Ag4Si2TeSSe4 (space group Cm, monoclinic), SL with (m, n) = (1, 1) | hybrid DFT (HSE06) | median energy of the optical transitions: 5.745 eV
AuAlZn (space group P4/nmm, tetragonal), SL with (m, n) = (3, 3) | SevenNet-0 (machine-learned potential) | volume: 19 Å³/atom
Ca4CdPb2 (space group R-3m, rhombohedral) | DFT (r2SCAN) | energy of formation: -0.6 eV/atom
CoNi3Se4 (space group P-43m, cubic) | MGGAC | density of states within about 0.4 eV of the Fermi level: 0.653 states/eV per atom | spin polarisation near the Fermi level: 32.53 % | largest spin moment on one atom: 1.826 μB
Heusler MnCo2Ge | DFT (PBEsol) | density: 9.024 g/cm³ | mean distance to the nearest neighbour: 2.448 Å | lattice constant a: 5.653 Å | mean distance from Ge to its 8 nearest neighbours: 2.448 Å; vs experiment: a = 5.748 Å
rock-salt KBr (space group Fm-3m, cubic) | DFT (PBEsol) | static permittivity: 5; vs experiment: static permittivity = 4.9 (B1, 100 Hz to 10 GHz)
Cs2MoBr6 (space group P-3m1, trigonal) | SCAN (remark: doubtful: it includes the strain energy of another functional's geometry) | energy of formation: -1.5 eV/atom
BaSrAu2As2 (space group P-6m2), 2 + 2 superlattice | DFT (r2SCAN) | density: 8.140 g/cm³ | mean distance to the nearest neighbour: 2.877 Å | lattice constant a: 4.529 Å | lattice constant c: 17.66 Å | mean distance from Sr to its 12 nearest neighbours: 3.361 Å | mean distance from Ba to its 12 nearest neighbours: 3.485 Å
Mg4ZnHgAs4 (space group P3m1, trigonal), SL with (m, n) = (1, 1) | DFT (PBEsol) | volume: 21 Å³/atom
YAgO2 (space group P6_3/mmc, hexagonal) | BEEF-vdW | energy of formation: -2.4 eV/atom
Fe2ZnSi (space group P4/mmm, tetragonal) | PBEsol+SOC | net moment: 0.3 μB/atom
SrZnIn2Pb (space group I4mm, tetragonal) | PET-OMat-S (machine-learned potential) | energy of formation: -0.3 eV/atom
Pd3Pt3Cu4 (space group P2/c, monoclinic), SL with (m, n) = (2, 2) | rMS-RPBEl | density of states within about 0.4 eV of the Fermi level: 0.826 states/eV per atom
BaCaO4 (space group Cmmm, orthorhombic), SL with (m, n) = (1, 1) | B1WC | theoretical band gap: 4.0 eV
GaBiAl2O6 (space group R3), 2 + 2 superlattice | DFT (PBEsol) | volume: 10 Å³/atom
TaSe2, sheet, two layers, parallel, Se over a deeper Se | r²SCAN+rVV10 | density of states within about 0.2 eV of the Fermi level: 0.548 states/eV per atom
CaLaGa4 (space group F-43m, cubic) | HSE12 | theoretical band gap: 0.0 eV
Mo2W2Ir2PtAg (space group Pmm2, orthorhombic), SL with (m, n) = (1, 1) | DFT (r2SCAN) | density: 17.02 g/cm³ | mean distance to the nearest neighbour: 2.748 Å | lattice constant a: 2.759 Å | lattice constant b: 4.476 Å | lattice constant c: 9.852 Å | mean distance from Mo to its 12 nearest neighbours: 2.780 Å
tetragonal MoB | DFT (PBEsol) | energy of formation: -0.6 eV/atom; vs experiment: formation enthalpy = -104 kJ/mol (at 298 K)
HfTiWAl2Ga (space group P2/m, monoclinic), SL with (m, n) = (2, 2) | hybrid DFT (HSE06) | energy of formation: -0.3 eV/atom
OsMnSn4 (space group I422, tetragonal) | DFT (PBEsol) | density: 10.37 g/cm³ | mean distance to the nearest neighbour: 2.769 Å | lattice constant a: 6.537 Å | lattice constant c: 5.399 Å | mean distance from Mn to its 10 nearest neighbours: 2.783 Å
LiSmTe2 (space group R-3m, rhombohedral) | PET-OMat-S (machine-learned potential) | volume: 30 Å³/atom
FeAuGa2 (space group Pmma) | DFT (PBEsol) | net moment: 0.3 μB/atom
TaRh2Ni (space group Amm2, orthorhombic) | DFT (r2SCAN) | lattice constant a: 4.316 Å | lattice constant b: 5.431 Å | lattice constant c: 9.362 Å | density: 13.48 g/cm³ | mean distance to the nearest neighbour: 2.641 Å | mean distance from Ta to its 12 nearest neighbours: 2.696 Å